Computed values

* Bi3ScO6 (space group R-3): r2SCANh calculated direct gap E_g^dir 3.64 eV, calculated electronic band gap E_g with SOC included 3.26 eV, density 7.95 g/cm³, decomposition energy ΔE_d (compound minus competing phases) 67 meV atom⁻¹
* B2AsP (space group I-42d): hybrid DFT (HSE06) calculated direct gap E_g^dir 2.04 eV, calculated electronic band gap E_g with SOC included 1.81 eV, density 4.23 g/cm³, decomposition energy ΔE_d (compound minus competing phases) 16 meV atom⁻¹
* tetragonal tristrontium aluminate (space group #139): hybrid DFT (HSE06) calculated direct gap E_g^dir 3.87 eV [lab value: Sr3Al2O6 (Pa-3): band gap = 6.3 eV]
* ilmenite-type magnesium metagermanate (space group #148): hybrid DFT (HSE06) calculated direct gap E_g^dir 6.04 eV, calculated electronic band gap E_g with SOC included 5.91 eV [lab value: MgGeO3 (Pbca): optical gap = 5.68 eV (polycrystal, 295 K, diffuse reflectance)]
* tetragonal ordered Hg0.25Cd0.75Te (space group #115): DFT-PBEsol calculated direct gap E_g^dir 0.25 eV [lab value: Hg0.25Cd0.75Te (alloy, F-43m): optical gap = 1.03 eV (film, electrodeposited, annealed at 300 C, optical absorption)]
* orthorhombic BaCaLaBiO6 (space group #67), spin polarization neglected: r2SCANh calculated direct gap E_g^dir 3.75 eV, density 6.74 g/cm³
* triclinic magnesium metavanadate (space group #2): hybrid DFT (HSE06) calculated direct gap E_g^dir 4.03 eV
* orthorhombic ZnBe2S3 (space group #36): hybrid DFT (HSE06) calculated direct gap E_g^dir 4.94 eV
* tetragonal Tl2MnGeTe4 (space group #121): hybrid DFT (HSE06) calculated direct gap E_g^dir 0.78 eV
* monoclinic Ba3Zn2P4 (space group #12): hybrid DFT (HSE06) calculated direct gap E_g^dir 0.35 eV, calculated electronic band gap E_g with SOC included 0.23 eV, density 4.75 g/cm³, decomposition energy ΔE_d (compound minus competing phases) 5 meV atom⁻¹
* monoclinic Dy2HfO5 (space group #15): hybrid DFT (HSE06) (remark: 4f levels left out) calculated direct gap E_g^dir 4.96 eV
* rhombohedral ordered Bi2Te1.5Se1.5 (space group #160): hybrid DFT (HSE06) calculated direct gap E_g^dir 0.63 eV